Calculated properties

| Compound | Space group | System | Method | Remark | V/N [Å^3/atom] | measured |
|---|---|---|---|---|---|---|
| hexagonal Zr3Ag2PdAl3 | P-62m | - | BLYP | - | 19.3 | - |
| Hf2Ru | P-3m1 | - | SevenNet-l3i5 (machine-learned potential) | - | 18.8 | - |
| CaThBr6 | C2/m | - | r²SCAN+D4 | - | 36.0 | - |
| trigonal Ta2CrRh9 | P-3m1 | - | BEEF-vdW | - | 14.6 | - |
| orthorhombic BaCo2As2 | Fmmm | - | HSE06 hybrid DFT | - | 18.8 | - |
| Li4BaP2 | R-3m | - | PET-OMAD-S (machine-learned potential) | - | 18.6 | - |
| Al4N2PAs | Pm | - | HSE06 hybrid DFT | - | 15.4 | - |
| In2GeO | R-3m | - | GGA-PBEsol | - | 18.9 | - |
| tetragonal Zn5SnSi | P4/mmm | - | GGA-PBEsol | - | 17.1 | - |
| Mg2Hg4Se5S | Cm | - | SOGGA | - | 27.0 | - |
| Mn2Al | I4/mcm | - | r2SCAN meta-GGA | not the ground state; doubtful | 12.2 | - |
| orthorhombic Hf2AlSi2 | Immm | -0.8% biaxial strain in the (010) plane | PET-MAD-S 1.6 (machine-learned potential) | - | 16.3 | - |
| tetragonal Zr2PbO2 | I4/mmm | - | TM | - | 16.2 | - |
| cubic In6LuScO2 | Fm-3m | - | MACE-MPA-0 (machine-learned potential) | - | 13.7 | - |
| orthorhombic Ba2ScO3 | Immm | -0.75% uniaxial strain along [001] | GGA-PBEsol | - | 17.9 | - |
| tetragonal MgCuPd2 | P4/mmm | - | r2SCAN meta-GGA | - | 14.2 | - |
| hexagonal CaAgSb | P63mc | - | r2SCAN meta-GGA | - | 25.1 | CaAgSb (Pnma): volume 24.75 Å³/atom (diffraction) |
| orthorhombic PdIrGe2 | Pmc21 | - | GGA-PBEsol | - | 15.6 | - |
| Na2Ca2SbBi | P4mm | - | HSE06 hybrid DFT | - | 35.9 | - |
| trigonal Y2CN2O2 | P-3m1 | - | optB88-vdW | - | 14.1 | - |
| monoclinic Cu2HgGeS2Se2 | C2 | - | DFT-LDA | - | 20.5 | - |
| tetragonal MoFe2ScN | P4/mmm | - | SevenNet-l3i5 (machine-learned potential) | not the ground state | 12.3 | - |
| tetragonal Na2MgSnSe4 | I-4 | at 1 GPa | MACE-MPA-0 (machine-learned potential) | - | 28.6 | - |
| orthorhombic BaAg2VS4 | I222 | - | BEEF-vdW | - | 24.7 | - |
| trigonal In2Ga2As3Sb | P3m1 | at 1 GPa | GGA-PBEsol | - | 26.4 | - |
| Cd4HgSeTe4 | I-4 | -1.2% uniaxial strain along [110] | Stillinger-Weber (force field) | - | 32.4 | - |
| trigonal Mo4Si2CN | P-3m1 | - | r2SCAN meta-GGA | - | 12.6 | - |
| BeZn3S4 | P-43m | - | SevenNet-0 (machine-learned potential) | - | 18.6 | - |
| monoclinic Al4N3Sb | Cm | - | DFT-LDA | - | 14.3 | - |
| monoclinic Th4SiGe3Se4 | C2/m | - | MACE-MPA-0 (machine-learned potential) | - | 23.9 | - |
| orthorhombic B3NP2 | Imm2 | - | DFT-LDA | - | 9.4 | - |
| monoclinic Au3Ag2 | C2/m | at 2 GPa | MACE-MPA-0 (machine-learned potential) | - | 17.7 | - |